A two-dimensional structure of tin monoxide (SnO) (Pmn2₁) (2L) was studied in HSE06@PBE, where its calculated minimum direct band gap equals 3.279 eV. In the lab, bulk SnO (P4/nmm) shows a smallest direct gap of 2.5 eV.

Pb₂SeTe(110) (P4mm) (slab thickness = 6.3 Å) was studied in HSE06@PBE, where its calculated minimum direct band gap equals 1.478 eV. In the lab, bulk PbSe0.5Te0.5 (alloy, Fm-3m) shows a band gap of 0.3 eV (300 K, optical gap).